Computed values

| crystal | space group | system | theory | remark | result | measured |
|---|---|---|---|---|---|---|
| CNbTa | P3m1 | +1.5% biaxial strain in the (0001) plane | r²SCAN | - | DOS near EF (about ±0.2 eV) 0.269 states/eV per atom | - |
| Cr2FeSe4 | C2/m | +1.5% biaxial strain in the (010) plane | LDA | - | computed electronic band gap 0.00 eV | - |
| manganese disulfide | - | 2D sheet | GGA-PBE | not the ground state | magnetic moment per atom 0.99 μ_B/atom | - |
| Br3CuPRb4 | P-6m2 | - | PET-OMat-S (machine-learned potential) | - | formation energy from the elements -1.19 eV per atom | - |
| Ba2YPaO6 | Fm-3m | at 5 GPa | GGA-PBEsol | doubtful | average electron effective mass 7.33 m₀ | - |
| zinc-blende silicon carbide | - | +1.5% biaxial strain in the (001) plane, other dimensions held | GFN1-xTB (tight binding) | - | average electron effective mass 0.44 m₀ | unstrained SiC (3C, F-43m): electron mass 0.32 m_e (conductivity) |
| TiCoBi | F-43m | - | r²SCAN | - | frequency of the lowest Γ-point optical mode (negative values denote imaginary frequencies) 205.1 1/cm | - |
| zirconium silicon telluride | P4/nmm | - | LDA | - | DOS near EF (about ±0.2 eV) 0.251 states/eV per atom | - |
| AsKMg | P4/nmm | -3% biaxial strain in the (100) plane | PW91 | - | frequency of the lowest Γ-point optical mode (negative values denote imaginary frequencies) 103.4 1/cm | - |
| SeCl4 | P212121 | - | LDA | - | average electron effective mass 0.75 m₀ | - |
| O6PbSnSr2 | P4/mmm | - | MACE-MPA-0 (machine-learned potential) | - | frequency of the lowest Γ-point optical mode (negative values denote imaginary frequencies) -79.37 1/cm | - |
| Ge2N8SiSn3 | Pm | +0.75% biaxial strain in the (100) plane | r²SCAN | - | lattice parameter a 8.338 Å; cell length b 3.240 Å; unit-cell parameter c 8.499 Å; mass density 5.354 g/cm³; average nearest-neighbor distance 1.865 Å; shortest N nearest-neighbour distance 1.730 Å | - |
| titanium dichloride | - | 2D sheet, on the lattice of TiS2 | LDA | - | work function φ 4.18 eV | - |
| chalcopyrite magnesium silicon phosphide | - | - | GGA-PBEsol | without LO-TO splitting | highest optical phonon frequency at Γ 480 1/cm | - |
| Al8AsP7 | Cm | +1% biaxial strain in the (010) plane | GGA-PBEsol | - | E_strain 2.117 meV atom⁻¹; avg. in-plane stress (+ = tension) 1.620 GPa | - |
| wurtzite aluminum nitride | - | -0.75% biaxial strain in the (0001) plane | SevenNet-l3i5 (machine-learned potential) | - | V/N 10.5 A^3/atom | unstrained AlN (P63mc): volume 10.43 Å³/atom (diffraction) |
| Zn4S2SeTe | P3m1 | +3% uniaxial strain along [0001] | Stillinger-Weber (force field) | - | E_strain 5.874 meV atom⁻¹; uniaxial normal stress (compression negative) 2.660 GPa | - |
| SbScSe2Te | R3m | - | LDA | - | orientationally averaged effective hole mass (harmonic average) 0.696 m₀; isotropic shear modulus μ (Hill approximation) 23.45 GPa; Hill-averaged Young's modulus 58.73 GPa; single-crystal elastic constant C11 89.09 GPa; single-crystal elastic constant C12 29.64 GPa | - |
| ClCsI2Sn | Pmmm | -1.5% uniaxial strain along [010] | PBE+D3(BJ) | - | V/N 41.2 A^3/atom | - |
| Ge6MgMn6 | P6/mmm | - | GGA-PBE | - | magnetic moment per atom 0.94 μ_B/atom | saturation moment per atom 0.9385 μB (polycrystal, in a saturating field, 5 K, magnetisation at 9 T) |
| fluorite-type silica | Fm-3m | - | GGA-PBE | - | relative energy E_rel (reference: Pna21 structure) 1271 meV atom⁻¹ | - |
| NiPtSi4Ti2 | Pm | - | PET-OMat-S (machine-learned potential) | - | V/N 14.9 A^3/atom | - |
| vacancy-ordered double perovskite Rb2TeCl6 | Fm-3m | - | LDA | - | V/N 26.5 A^3/atom | volume 29.66 Å³/atom (diffraction) |
| Mo3ReS8 | P-6m2 | -1% biaxial strain in the (0001) plane | PBE+D3(BJ) | doubtful | largest local spin magnetic moment μ_spin 0.000 μB | - |
| AgGaHg2S4 | Pmn21 | - | GGA-PBEsol | - | formation energy from the elements -0.34 eV per atom | - |
| GaP3Sc2 | P-6m2 | - | r²SCAN | - | V/N 18.6 A^3/atom | - |
| Al2LaLuO6 | I-42m | - | SevenNet-l3i5 (machine-learned potential) | without LO-TO splitting | highest optical phonon frequency at Γ 726 1/cm | - |
| hafnium silicate | Cmmm | -0.75% uniaxial strain along [001] | GGA-PBE | - | E_strain 0.630 meV atom⁻¹; uniaxial normal stress (compression negative) -2.756 GPa | - |
| Pt2Zn3 | P63/mmc | - | SevenNet-0 (machine-learned potential) | - | formation energy from the elements -0.33 eV per atom | - |
| As2Sn3 | Pn-3m | on the lattice of Zn3As2 | GGA-PBEsol | - | computed electronic band gap 0.00 eV | - |
| Ba2O6SnTi | Fm-3m | - | MACE-MPA-0+D3(BJ) (machine-learned potential) | - | V/N 13.5 A^3/atom | - |
| HfNb2O8Ti | Cmm2 | - | LDA | - | magnetic moment per atom 0.00 μ_B/atom | - |